DFT results

Q: What does HLE17 give for a P_N center (site 1 of 4) in monoclinic Al2B5N7 (space group #5) (P doping level: 3.57%)?
A: The computed widest band gap in the vicinity of the Fermi level is 4.069 eV and the computed occupied-unoccupied gap is 4.069 eV.

Q: What does DFT-HSE06 give for C substituting for Si in high-pressure clinoenstatite (MgSiO3) (space group C2/c) (1 in 8)?
A: The computed widest band gap in the vicinity of the Fermi level is 6.716 eV and the computed occupied-unoccupied gap is 6.716 eV.
When undoped MgSiO3 (enstatite, Pbca) is measured, the band gap is 8.8 eV (300 K, normal-incidence specular reflectance).

Task: estimate the evGW0@r2SCAN result for rhombohedral Y2ScAlO6 (yttrium scandium aluminum oxide) (space group #148).
Answer: computed widest band gap in the vicinity of the Fermi level 6.846 eV and computed occupied-unoccupied gap 6.846 eV

Q: What does LDA+U give for a neutral Se_Te center (site 1 of 2) in trigonal Zn8S3Se3Te2 (space group #156) (simulation box of 48 atoms)?
A: The computed widest band gap in the vicinity of the Fermi level is 0.279 eV and the computed occupied-unoccupied gap is 0.279 eV.

Q: What does HSE06+D3 give for ZrSn3S5Se3 (space group P3m1)?
A: The computed widest band gap in the vicinity of the Fermi level is 1.540 eV and the computed occupied-unoccupied gap is 1.540 eV.

Task: estimate the DD-r2SCANH result for rhombohedral Al4NP3 (space group #160).
Answer: computed widest band gap in the vicinity of the Fermi level 1.590 eV and computed occupied-unoccupied gap 1.590 eV

Task: estimate the DFT-r2SCAN result for a Ge_As center (next to 1 Al and 3 Ga) in trigonal GaAl5As3Sb3 (space group #156) (1 in every 12 substituted).
Answer: computed widest band gap in the vicinity of the Fermi level 0.712 eV and computed occupied-unoccupied gap 0.000 eV

Task: estimate the MN15-L result for a neutral V_Hf center in cubic K2HfTeO6 (space group #225) (simulation box of 40 atoms).
Answer: computed widest band gap in the vicinity of the Fermi level 3.504 eV and computed occupied-unoccupied gap 0.000 eV

Q: What does DFT-HSE06 give for Fe substituting for In (site 3 of 6) in In3PAs2 (space group Pm) (8.33% Fe)?
A: The computed widest band gap in the vicinity of the Fermi level is 0.612 eV, the computed occupied-unoccupied gap is 0.612 eV, the net μ_spin per cell is 5 Bohr magnetons and the maximum atom-resolved spin moment is 3.842 Bohr magnetons.
Experimentally, undoped In3PAs2 (alloy, F-43m) has a band gap of 0.7 eV (0 K, transmission edge and photoluminescence).

Task: estimate the AK13 result for a neutral Al vacancy (site 5 of 5) in Ga2Al5P5As2 (space group Cm) (28-atom cell) (remark: doubtful: the moment doesn't fit the electron count, so bands are partly filled on this k-mesh).
Answer: computed widest band gap in the vicinity of the Fermi level 1.847 eV and computed occupied-unoccupied gap 0.000 eV

Task: estimate the DFT-HSE06 result for a Br_O center (site 1 of 2) in tetragonal lead tetroxide (Pb3O4) (space group #135) (1 in every 16 substituted).
Answer: computed widest band gap in the vicinity of the Fermi level 1.337 eV and computed occupied-unoccupied gap 0.000 eV
Measurements on undoped Pb3O4 (P42/mbc) find a band gap of 2.1 eV (powder, optical).

Q: What does MS-B86bl give for orthorhombic ordered In0.75Al0.25N (space group #25)?
A: The computed widest band gap in the vicinity of the Fermi level is 0.323 eV and the computed occupied-unoccupied gap is 0.323 eV.